{"compound": "hexagonal magnesium diboride", "method": "optB88-vdW", "volume [Å³ per atom]": 10, "experiment": "volume = 9.68 Å³/atom (diffraction)"}
{"compound": "NiAs-type nickel(II) sulfide", "method": "vdW-DF-cx", "isotropic shear modulus [GPa]": 22.2, "isotropic Young's modulus [GPa]": 63.6, "isotropic Poisson's ratio": 0.430, "elastic constant C11 [GPa]": 195, "elastic constant C12 [GPa]": 151, "elastic constant C13 [GPa]": 112}
{"compound": "2H-molybdenum diselenide", "method": "LAK", "lattice constant a [Å]": 3.360, "lattice constant c [Å]": 13.743, "experiment": "a = 3.288, c = 12.92 Å (2H)"}
{"compound": "HoB2", "space_group": "P6/mmm", "method": "PBE+D3", "formation energy [eV per atom]": -0.7}
{"compound": "C15 TaCo2", "method": "MS2", "volume [Å³ per atom]": 13, "experiment": "volume = 12.59 Å³/atom (diffraction)"}
{"compound": "chalcopyrite silver gallium selenide", "method": "BLYP", "elastic constant C33 [GPa]": 53.1, "elastic constant C44 [GPa]": 23.7, "elastic constant C66 [GPa]": 24.0, "experiment": "C33 = 70.7 GPa (inelastic neutron scattering), C44 = 21.2 GPa (inelastic neutron scattering), C66 = 24.7 GPa (inelastic neutron scattering)"}
{"compound": "Bi2MnTe4 (manganese bismuth telluride)", "space_group": "No. 166", "method": "HSEsol", "lattice constant a [Å]": 4.293, "lattice constant c [Å]": 40.991, "experiment": "a = 4.314, c = 40.741 Å"}
{"compound": "K3GdF6", "space_group": "No. 14", "method": "BLYP", "remark": "without LO-TO splitting", "highest zone-center phonon frequency [cm⁻¹]": 430}
{"compound": "TaCl3", "space_group": "C2/m", "method": "r²SCAN+D4", "lattice constant a [Å]": 6.172, "lattice constant b [Å]": 9.847, "lattice constant c [Å]": 6.460, "cell angle β [degrees]": 106.29}
{"compound": "demicheleite-(Cl) (bismuth sulfochloride)", "method": "DFT-PBEsol", "formation energy [eV per atom]": -0.7, "experiment": "formation enthalpy = -207.5 kJ/mol (powder, 298 K, decomposition pressure measurements)"}
{"compound": "cubic cesium tin chloride", "space_group": "No. 221", "method": "HSE06+D3", "calculated band gap [eV]": 1.1, "experiment": "band gap = 2.83 eV (cubic perovskite, powder, 300 K, UV-visible diffuse reflectance)"}
{"compound": "rocksalt calcium selenide", "method": "PET-MAD (a learned potential that was trained on r²SCAN), at its own relaxed structure and not DFT's", "volume [Å³ per atom]": 26}
{"compound": "tetragonal CsAuI3 perovskite", "space_group": "I4/mmm", "method": "DFT-r2SCAN", "calculated least direct gap [eV]": 0.80, "experiment": "band gap = 1.31 eV (mixed-valence double perovskite, direct)"}
{"compound": "n = 2 Ruddlesden–Popper Sr3Ti2O7", "system": "structure from r2SCAN relaxation", "method": "PBE0", "calculated band gap [eV]": 4.2, "experiment": "band gap = 3.14 eV (powder, UV-visible diffuse reflectance)"}
{"compound": "CdCl2-type NiCl2", "space_group": "R-3m", "method": "MS2", "volume [Å³ per atom]": 21, "experiment": "volume = 20.31 Å³/atom (diffraction)"}
{"compound": "α-dicobalt silicide", "method": "HSE06+D3", "formation energy [eV per atom]": -0.3, "experiment": "formation enthalpy = -115.9 kJ/mol (298 K)"}
{"compound": "CeTe3 (cerium tritelluride)", "space_group": "No. 63", "method": "revPBE", "remark": "it relaxed far from the starting structure", "lattice constant a [Å]": 4.432, "lattice constant b [Å]": 32.006, "lattice constant c [Å]": 4.479, "experiment": "b = 26.02 Å (single crystal, X-ray diffraction, on the paper's own axes)"}
{"compound": "Na2In2GeSe6", "space_group": "No. 9", "method": "DFT-r2SCAN", "calculated band gap [eV]": 1.9, "experiment": "band gap = 2.47 eV (monoclinic)"}
{"compound": "monticellite (calcium magnesium orthosilicate)", "space_group": "No. 62", "method": "rVV10", "calculated least direct gap [eV]": 4.42}
{"compound": "delafossite PdCrO2", "method": "r²SCAN+D3", "bulk modulus [GPa]": 195}
{"compound": "L21 Ni2MnSn", "method": "revPBE+D3", "remark": "D3 may have made this false", "formation energy [eV per atom]": -0.2, "experiment": "formation enthalpy = -119 kJ/mol (give or take 0.03, by high-temperature direct reaction calorimetry)"}
{"compound": "Cs2CdSn3Se8", "space_group": "No. 19", "method": "r²SCAN0", "calculated least direct gap [eV]": 3.19, "experiment": "band gap = 2.16 eV (orthorhombic)"}
{"compound": "defect chalcopyrite mercury indium selenide", "system": "after r2SCAN+rVV10 structural relaxation", "method": "QSGW with the vertex", "calculated least direct gap [eV]": 1.79, "experiment": "band gap = 1.45 eV"}
{"compound": "BiTeCl (bismuth tellurochloride)", "space_group": "No. 186", "method": "MS2", "calculated band gap [eV]": 1.6, "experiment": "band gap = 0.77 eV (an absorption edge that doping may raise slightly, at 5 K, by infrared transmission, on thin flakes)"}